Calculations on the (10-10) face of GaN (5.5 Å film) with DFT-r2SCAN yield a VBM depth below vacuum of 6.0 eV. When GaN (P63mc) is measured, the ionisation energy is 7.5 eV (p-type; sum of electron affinity and band gap). With DFT-HSE06, we obtain for Li2N2SO5 (C2) a theoretical VBM–CBM gap of 2.6 eV. With HSE03, we obtain for the (11-20) face of ordered PbS0.75Se0.25 (R-3m) (10.5 Å film) a theoretical lowest direct band-gap energy E_dir of 0.335 eV. Calculations on BaPbTi2O6 (I4mm) with DFT-PBEsol yield a highest phonon frequency at q = 0 for the cell used in the calculation of 783.7 1/cm. Calculations on the (001) face of Cr2VTe4 (C2/m) (6.1 Å film) with PET-OMat-S (machine-learned potential) yield a γ_surf of 0.6 J m⁻². With r2SCAN+rVV10, we obtain for a sheet of 2H-WSSe (P63mc) (1 layer) a theoretical VBM–CBM gap of 1.9 eV. In experiments on WSSe (P3m1), the optical gap is 1.9 eV (film, 1 layer, 0 K, photoluminescence). Calculations on the (010) face of InGaS2Te (Imm2) (11.2 Å film) with DFT-r2SCAN (remark: doubtful: the cell's symmetry or starting geometry may have kept it from a lower structure) yield a γ_surf of 0.7 J m⁻². Calculations on the (010) surface of Pb4SnS3Te2 (I4mm) (12.5 Å film) with optB88-vdW (remark: doubtful: it includes the strain energy of another functional's geometry) yield a γ_surf of 0.3 J m⁻².